Simulation summary

Sc3Ru2Si3 (P63/mcm) by r2SCAN -> average volume per atom 16.0 Å³ per atom
La2AgIn (#225) by r2SCAN -> average volume per atom 29.8 Å³ per atom
BaZnO2 (barium zincate) (#122) by HSEsol -> average volume per atom 15.3 Å³ per atom; vs observed: BaZnO2 (P3121): volume = 16.84 Å³/atom (diffraction)
RbNa2ScF6 (#159) by r2SCAN -> average volume per atom 15.1 Å³ per atom